At the MACE-MPA-0 (machine-learned potential) level, ordered Zr$_{1.5}$Ti$_{1.5}$C$_{2}$ (#156) shows a formation energy per atom of -0.7 eV per atom.
According to PET-MAD-S 1.6+D3(BJ) (machine-learned potential), Li$_{4}$AsH (#88) (uniaxially strained by -0.75% along [001]) has a cell volume per atom of 15 Å³/atom.
According to LDA, TlAl$_{2}$CSb (#99) has a DOS within ~0.2 eV of E$_{F}$ of 0.403 states/eV per atom.
According to revPBE+U, KEuPd$_{5}$Cu$_{5}$ (#35) (remark: doubtful) has a DOS within ~0.4 eV of E$_{F}$ of 0.427 states/eV per atom and a spin polarization near the Fermi level of 3.57 %.
At the Stillinger-Weber (force field) level, ordered Cd$_{0.375}$Zn$_{0.625}$S (#156) (uniaxially strained by +3% along [1-100]) shows a strain energy E$_{s}$ of 6.525 meV per atom and a σ (uniaxial, tension positive) of 3.249 GPa.
At the GFN1-xTB (tight binding) level, a nanosheet of TiSe$_{2}$ (ε$_{biax}$ = -3% in plane) shows a min. optical phonon freq. at Γ (imag. as negative) of 145.6 1/cm.
At the SevenNet-0 (machine-learned potential) level, IrCoNi$_{2}$Si$_{8}$ (#8) shows a min. optical phonon freq. at Γ (imag. as negative) of 26.78 1/cm.
According to PBEsol, cubic MoO$_{3}$ (cell parameters taken from ReO$_{3}$) has a min. optical phonon freq. at Γ (imag. as negative) of -332.9 1/cm.
According to r2SCAN, CdZnSeTe (#160) ((10-10)-plane biaxial strain: -1.2%) has a cell volume per atom of 28 Å³/atom.
In experiments on CdS (P63mc), the C33 is 93.6 GPa (hexagonal, single crystal, constant electric field), the C44 is 14.9 GPa (hexagonal, single crystal, 298 K), the Poisson's ratio is 0.38 (hexagonal, 293 K, polycrystal average from single-crystal data), the longitudinal speed of sound is 4.24 km/s (wurtzite), the transverse speed of sound is 1.8 km/s (300 K) and the Debye temperature is 219 K. According to PBE, hexagonal CdS has an elastic stiffness c33 of 87.45 GPa, an elastic stiffness c44 of 15.18 GPa, a VRH Poisson's ratio of 0.355, an aggregate compressional wave velocity V$_{P}$ of 4.089 km/s, a polycrystalline transverse sound velocity of 1.941 km/s and a Debye temperature (elastic) of 219.8 K.
According to PBE, ordered W$_{0.5}$Mo$_{0.5}$ (#65) (-4.5% equibiaxial strain in (001), other strain components zero) has a calculated electronic band gap of 0.0 eV.
According to PW91, HgPSe2 (R-3m) (at 1 GPa) has a DOS within ~0.2 eV of E$_{F}$ of 0.489 states/eV per atom and a mean Fermi velocity ⟨v$_{F}$⟩ of 6.840 10⁵ m/s.
At the r2SCAN level, Ni4AgCuSn2 (R-3m) (+1.6% biaxial strain in the (0001) plane) shows a DOS within ~0.2 eV of E$_{F}$ of 0.519 states/eV per atom, a strain energy E$_{s}$ of 6.238 meV per atom and an avg. in-plane stress (+ = tension) of 4.523 GPa.
At the LDA level, Na$_{3}$AgO (#221) (-2.4% equibiaxial strain in (001), other strain components zero) (remark: without LO-TO splitting) shows a maximum zone-center phonon frequency (no LO-TO splitting) of 440 1/cm.
According to r2SCAN, Ba$_{2}$FeNbO$_{6}$ (#123) (uniaxially strained by +2.4% along [001]) (remark: not the ground state) has a lattice parameter a of 4.012 Å, a c of 8.466 Å, a density of 6.329 g cm⁻³, a mean nearest-neighbour distance of 2.154 Å, a smallest first-neighbour distance of niobium of 1.976 Å and a d$_{max}$ from Nb to its first coordination shell of 2.006 Å.
According to r2SCAN, Cu$_{2}$GaAlO$_{4}$ (#164) (remark: doubtful) has a hole conductivity effective mass (directional harmonic mean) of 4.149 m0.
According to GFN1-xTB (tight binding), Al4P3As (Amm2) (on the lattice of Ga4P3As) has a bulk elastic modulus of 51 GPa.
At the HSEsol level, VNbO4 (I-4m2) (no spin) shows a calculated electronic band gap of 0.0 eV.
In experiments on unstrained Li2SrNb2O7 (Cmcm), the volume is 11.74 Å³/atom (diffraction). According to PET-OMat-S (machine-learned potential), Ruddlesden–Popper Li$_{2}$SrNb$_{2}$O$_{7}$ (#63) ((001)-plane biaxial strain: +1.5%) has a cell volume per atom of 12 Å³/atom.
According to PBEsol0, ZrGeO4 (Cmmm) (on the lattice of TiGeO4) has a calculated minimum direct band gap of 4.138 eV.
According to HSE06, KNaGa2Te4 (I422) (+2% uniaxial strain along [110], other dimensions held) has a calculated electronic band gap of 1.1 eV.
According to HSE06@PBE, MoSSe (P63mc) (+0.8% uniaxial strain along [1-100]) has a calculated minimum direct band gap of 2.167 eV.
At the PBEsol level, CoCu (#166) shows a cell volume per atom of 11 Å³/atom.
At the PBE level, CuAlCr4S8 (F-43m) (+1% biaxial strain in the (111) plane) (remark: doubtful) shows a DOS within ~0.4 eV of E$_{F}$ of 0.080 states/eV per atom and a spin polarization near the Fermi level of 33.82 %.